- MnFeB [#70]: r2SCAN (remark: the magnetic order is undecided) maximum on-site magnetic moment 2.57 Bohr magnetons, saturation magnetization 2.02 T, absolute value of the spin polarization at E_F 5 %, E(lowest non-FM order) − E(FM) 0.3 meV per magnetic atom
- HfV₂O₅ [#36]: r2SCAN+U ΔH_f -3.0 eV per atom
- In₅C₃ [#164]: r2SCAN density 6.71 g cm⁻³, energy relative to the most stable decomposition products 860 meV per atom, cohesion energy 3.49 eV per atom, total DOS at the Fermi energy 0.18 per eV per atom
- strontium yttrium oxide [#10]: the learned potential PET-MAD, at its own relaxed structure and not DFT's V_0 (MLIP-relaxed structure) 17.02 Å³/atom, MLIP formation energy (MLIP-relaxed structures) -3.476 eV per atom, ML-potential decomposition energy (negative if stable, all structures relaxed with the same potential) 169 meV per atom; vs lab value: SrY2O4 (Pnma): volume = 14.58 Å³/atom (diffraction)
- NaTiHg [P21/m]: r2SCAN ΔH_f -0.1 eV per atom
- Y₂C₃Sb [#12]: r2SCAN+rVV10 volume 18 Å³/atom
- SbAsTe₂Se [#160]: r2SCAN+rVV10 ΔH_f -0.1 eV per atom
- PbMoO4 [P2/c]: HSE06 computed lowest direct bandgap 2.88 eV